{"formula": "BaNaP₃O₉", "sg": "P2₁2₁2₁", "xc": "vdW-DF3-opt2", "lattice constant a [Å]": 5.734, "lattice constant b [Å]": 11.060, "lattice constant c [Å]": 12.283, "observed": "a = 5.785, b = 11.055, c = 12.278 Å (diffraction, on the paper's own axes)"}
{"formula": "CsSnI3", "sg": "Pnma", "xc": "r²SCANh", "remark": "it relaxed far from the starting structure", "formation energy [eV/atom]": -1.08}
{"formula": "MnB₄", "sg": "P2₁/c", "xc": "vdW-DF2", "spin moment of Mn [μB]": 0.00}
{"formula": "cubic Laves phase Ir₂Gd", "xc": "rVV10", "volume [Å³/atom]": 18.9, "observed": "volume = 17.93 Å³/atom (diffraction)"}
{"formula": "scheelite GdLiF₄", "xc": "vdW-DF3-opt2", "magnetic moment [μB/atom]": 1.17}
{"formula": "NiMn", "sg": "P4/mmm", "xc": "LAK", "spin moment of Mn [μB]": 3.90, "spin moment of Ni [μB]": 1.19, "observed": "NiMn (ordered, alternate (001) Ni and Mn layers): ordered moment = 4 μB (for Mn, neutron diffraction)"}
{"formula": "ZnLiPO₄", "sg": "Cc", "case": "geometry optimized at the r²SCAN-D4 level", "xc": "r²SCAN", "electronic permittivity": 2.58}
{"formula": "thortveitite-type Mn₂P₂O₇", "xc": "r²SCAN+rVV10, with HSE06's ε∞", "static dielectric constant": 9.2, "observed": "static permittivity = 7.34 (ceramic, microwave frequency)"}